Q: What does PBE+D3(BJ) give for bismuth monoiodide in P-1, triclinic?
A: The lattice parameter along the a axis is 4.387 angstrom, the lattice parameter b is 7.493 angstrom and the c-axis length is 19.91 angstrom.

Task: estimate the WC result for a (111) slab of vacancy-ordered double perovskite rubidium hexachlorotitanate in Fm-3m, cubic (5.9 Å thick film).
Answer: electron affinity 4.37 eV

Q: What does rev-vdW-DF2 give for a neutral Te-on-W antisite (next to 6 S) in W2S3Te in P3m1 (24-atom cell, from the pure elements)?
A: The formation energy E_f is 5.50 eV.

Task: estimate the PBEsol result for a (010) slab of CoCuSi2 in Pmc21, orthorhombic (11.3 Å thick film).
Answer: work function Φ 4.06 eV

Q: What does PBEsol give for hexagonal lanthanum oxysulfide in P-3m1, trigonal?
A: The atomic volume is 19.3 Å³ per atom.
Experimentally, it has a volume of 19.70 Å³/atom (diffraction).

Q: What does vdW-DF-cx give for an atomically thin sheet of SnSTe in P3m1, trigonal (3-layer)?
A: The cleavage energy Ecl is 0.43 J/m2.

Task: estimate the r2SCAN+rVV10 result for a neutral O interstitial in WVS2Se2 in P3m1 (24-atom cell).
Answer: total spin moment ms of the cell 1.576 μB and maximum site-projected spin moment 0.699 μB

Task: estimate the AM05 result for Mo3CoB3 in Cmcm, orthorhombic.
Answer: calculated E_gap 0.00 eV

Task: estimate the PBEsol result for a (11-20) slab of zinc germanium nitride in R3m, rhombohedral (9.5 Å thick film).
Answer: specific surface energy 1.28 J/m2

Q: What does r2SCAN give for the (010) surface of WSiC2 in Pmn21 (19.9 Å film) (remark: doubtful: it includes the strain energy of another functional's geometry)?
A: The specific surface energy is 2.79 J/m2.

Task: estimate the PBE result for the (110) surface of zinc-blende CdTe in F-43m (11.5 Å film) (remark: doubtful: it includes the strain energy of another functional's geometry).
Answer: specific surface energy 0.28 J/m2

Task: estimate the PW91 result for Sr4Al6O13 in I-43m, cubic.
Answer: calculated E_gap 3.52 eV

Q: What does PBEsol give for a neutral Ta vacancy in Ta in Im-3m (32-atom cell)?
A: The DOS near EF (about ±0.4 eV) is 1.190 states/eV per atom.

Q: What does PBEsol give for a (101) slab of copper(II) oxide in P42/mmc, tetragonal (10.1 Å thick film)?
A: The specific surface energy is 0.73 J/m2.

Q: What does PBEsol give for InGaP2 in P3m1, trigonal?
A: The calculated Eg^dir is 0.609 eV.
In the lab, Ga0.5In0.5P (alloy, F-43m) shows a band gap of 1.9 eV (298 K, direct, random alloy (disordered Ga/In)).

Task: estimate the PET-OMat-S (machine-learned potential) result for neutral Zr on the Ti site in Ba3ZrTi2O9 in Amm2, orthorhombic (30-atom cell, chemical potentials of the pure elements).
Answer: formation energy E_f -0.86 eV

Task: estimate the HSE06@PBE result for the (10-10) surface of cinnabar HgTe in P3121 (14.9 Å film).
Answer: electron affinity 4.15 eV
When HgTe (F-43m) is measured, the electron affinity is 5.5 eV.

Q: What does PET-OMAD-S (machine-learned potential) give for In4Sb3As in P-43m, cubic?
A: The formation energy is -0.09 eV per atom.

Q: What does LDA give for the (001) surface of Ru2Rh in C2/c (6.4 Å film)?
A: The DOS near EF (about ±0.2 eV) is 1.436 states/eV per atom.

Q: What does PBE give for a neutral vacant O site in yttria in R-3c, rhombohedral (30-atom simulation cell)?
A: The calculated largest gap near EF is 2.733 eV and the calculated ε(lowest unoccupied) − ε(highest occupied) is 1.293 eV.
Measurements on undoped Y2O3 (cubic, Ia-3) find a band gap of 5.6 eV.

Task: estimate the HSE06@PBE result for a (100) slab of InGa2P2As in Imm2, orthorhombic (8.1 Å thick film).
Answer: calculated Eg^dir 2.022 eV

Task: estimate the PET-OMat-S (machine-learned potential) result for PdPt5Ge3 in Amm2, orthorhombic.
Answer: formation energy -0.38 eV per atom

Q: What does LDA give for a (100) slab of In5P4As in I-4m2, tetragonal (4.2 Å thick film)?
A: The electron affinity is 3.84 eV.

Q: What does LDA give for an atomically thin sheet of Bi2Sb2SeTeS4 (remark: doubtful)?
A: The electron affinity is 5.05 eV.

Q: What does r2SCAN give for a sheet of NbSSe in Pm (1 layer)?
A: The DOS near EF (about ±0.2 eV) is 0.702 states/eV per atom.

Task: estimate the LDA (VWN) result for AsPI6 in R3, rhombohedral.
Answer: hole conductivity effective mass (directional harmonic mean) 0.973 m0

Task: estimate the r2SCAN result for the (100) surface of Fe2As in P4/nmm (8.9 Å film) (remark: doubtful).
Answer: work function Φ 4.66 eV

Q: What does PBEsol give for a (11-20) slab of Ru2RhCo2 in R3m, rhombohedral (7.8 Å thick film) (remark: doubtful)?
A: The magnetic moment per atom is 0.58 μB/atom.

Q: What does LDA give for an atomically thin sheet of TaWS4 in Pm, monoclinic (2-layer)?
A: The DOS near EF (about ±0.2 eV) is 0.431 states/eV per atom.

Task: estimate the PBE result for a (11-20) slab of PtCuAl3 in P3m1, trigonal (4.2 Å thick film).
Answer: DOS near EF (about ±0.2 eV) 0.396 states/eV per atom

Q: What does r2SCAN+SOC give for YSc2InGa2N6 in Cm (remark: doubtful: it includes the strain energy of another functional's geometry)?
A: The Sc3InGa2N6–Y3InGa2N6 mixing energy (Cm endmembers as reference) is 28.18 meV atom⁻¹.

Task: estimate the PBE+D3(BJ) result for Hf2ZrS5Te in Cm.
Answer: calculated E_gap 0.00 eV